First-principles data

According to r2SCAN+U shifted to the HSE06 gap, MgMnAu2O6 in C2/c has a refractive index at 589 nm (along b) of 2.40, a refractive index at 589 nm (at 17° from c) of 2.76 and a refractive index at 589 nm (at 25° from a) of 3.07.
According to r2SCAN shifted to the HSE06 gap, IrAsS in Pmn21 has a refractive index at 589 nm (along a) of 3.93, a refractive index at 589 nm (along b) of 4.07 and a refractive index at 589 nm (along c) of 3.99.
According to r2SCAN+rVV10 shifted to the HSE06 gap, struvite-type RbMgAsO4·6H2O has a refractive index at 589 nm (along a) of 1.53, a refractive index at 589 nm (along b) of 1.53 and a refractive index at 589 nm (along c) of 1.54.
At the r2SCAN+rVV10 shifted to the HSE06 gap level, Sr2CaPbBr8 in P2/m, no. 10 shows a refractive index at 589 nm (at 43° from a) of 1.87, a refractive index at 589 nm (at 43° from c) of 1.90 and a refractive index at 589 nm (along b) of 1.93.
According to r2SCAN+rVV10 shifted to the HSE06 gap, H5BNCl in Cmc21 has a refractive index at 589 nm (along a) of 1.61, a refractive index at 589 nm (along b) of 1.60 and a refractive index at 589 nm (along c) of 1.65.
According to r2SCAN+rVV10 shifted to the HSE06 gap, RbLi2Sb in Pmmn has a refractive index at 589 nm (along a) of 2.82, a refractive index at 589 nm (along b) of 3.03 and a refractive index at 589 nm (along c) of 2.99.
At the r2SCAN+rVV10 shifted to the HSE06 gap level, GaRhO3 in Cmc2_1, no. 36 shows a refractive index at 589 nm (along a) of 2.54, a refractive index at 589 nm (along b) of 2.35 and a refractive index at 589 nm (along c) of 2.50.
According to r2SCAN shifted to the HSE06 gap, NaErGeO4 in Pnma, no. 62 has a refractive index at 589 nm (along a) of 1.75, a refractive index at 589 nm (along b) of 1.73 and a refractive index at 589 nm (along c) of 1.74.
According to r2SCAN+U shifted to the HSE06 gap, MgFeO(BO3) in Pnma, no. 62 has a refractive index at 589 nm (along a) of 1.94, a refractive index at 589 nm (along b) of 1.96 and a refractive index at 589 nm (along c) of 1.92.
According to r2SCAN+rVV10 shifted to the HSE06 gap, CuC10N3H9Cl2 in C2, no. 5 has a refractive index at 589 nm (at 38° from a) of 1.65, a refractive index at 589 nm (along b) of 1.98 and a refractive index at 589 nm (at 43° from c) of 2.13.
At the r2SCAN shifted to the HSE06 gap level, lithium iodate in P4_2/n, no. 86 shows a refractive index at 589 nm (across c) of 1.86 and a refractive index at 589 nm (along c) of 1.94. Measurements on LiIO3 (P63) find a refractive index of 1.8482 (at 1529.6 nm, in the basal plane, 298 K) and a refractive index of 1.72 (single crystal, at 1064 nm, along c, 293 K).
According to r2SCAN shifted to the HSE06 gap, K2Re3S6 in C2/c has a refractive index at 589 nm (at 6° from a) of 3.00, a refractive index at 589 nm (along b) of 3.08 and a refractive index at 589 nm (nearly perpendicular to the ab plane) of 3.16.
According to r2SCAN+rVV10 shifted to the HSE06 gap, BaMg2MnTe4 in Cmcm, no. 63 has a refractive index at 589 nm (along a) of 3.18, a refractive index at 589 nm (along b) of 3.15 and a refractive index at 589 nm (along c) of 3.23.
At the r2SCAN+rVV10 shifted to the HSE06 gap level, K3PrNd2S6 in C2/m shows a refractive index at 589 nm (perpendicular to the ab plane) of 2.18, a refractive index at 589 nm (along a) of 2.33 and a refractive index at 589 nm (along b) of 2.33.
At the r2SCAN+rVV10 shifted to the HSE06 gap level, Cs2Ac2USe6 in C2/m shows a refractive index at 589 nm (perpendicular to the ab plane) of 2.04, a refractive index at 589 nm (along a) of 2.18 and a refractive index at 589 nm (along b) of 2.18.
At the r2SCAN shifted to the HSE06 gap level, Li2PrDyO2Se2 in P4mm, no. 99 shows a refractive index at 589 nm (across c) of 2.37 and a refractive index at 589 nm (along c) of 2.27.
According to r2SCAN+rVV10 shifted to the HSE06 gap, lanthanum(III) selenide in P-3m1, no. 164 has a refractive index at 589 nm (across c) of 2.93 and a refractive index at 589 nm (along c) of 2.90.
At the r2SCAN+rVV10 shifted to the HSE06 gap level, HgThCl6 in R-3, no. 148 shows a refractive index at 589 nm (across c) of 1.97 and a refractive index at 589 nm (along c) of 1.98.
According to r2SCAN shifted to the HSE06 gap, ZnMoO4·H2O in C2/c, no. 15 has a refractive index at 589 nm (along c) of 1.87, a refractive index at 589 nm (along b) of 1.88 and a refractive index at 589 nm (perpendicular to the bc plane) of 1.97.
At the r2SCAN+rVV10 shifted to the HSE06 gap level, AcSeS in P2_1/c, no. 14 shows a refractive index at 589 nm (along a) of 2.68, a refractive index at 589 nm (along b) of 4.50 and a refractive index at 589 nm (along c) of 5.77.
According to r2SCAN+rVV10 shifted to the HSE06 gap, BaTiS3 in P21/m has a refractive index at 589 nm (nearly perpendicular to the ab plane) of 2.74, a refractive index at 589 nm (at 5° from a) of 2.88 and a refractive index at 589 nm (along b) of 3.97. As measured, BaTiS3 (P63/mmc) has a refractive index of 2.61 (in the basal plane, polarised FTIR with ellipsometry).
At the r2SCAN+rVV10 shifted to the HSE06 gap level, C8H7Co2O6P in Cc, no. 9 shows a refractive index at 589 nm (along b) of 1.73, a refractive index at 589 nm (at 22° from c) of 1.77 and a refractive index at 589 nm (at 19° from a) of 1.84.
According to r2SCAN shifted to the HSE06 gap, copper hydroxide phosphate in P2_1/c, no. 14 has a refractive index at 589 nm (along b) of 1.77, a refractive index at 589 nm (at 12° from a) of 1.83 and a refractive index at 589 nm (at 48° from c) of 1.89.
According to r2SCAN shifted to the HSE06 gap, Mg2AuInS4 in I-42m, no. 121 has a refractive index at 589 nm (across c) of 2.58 and a refractive index at 589 nm (along c) of 2.45.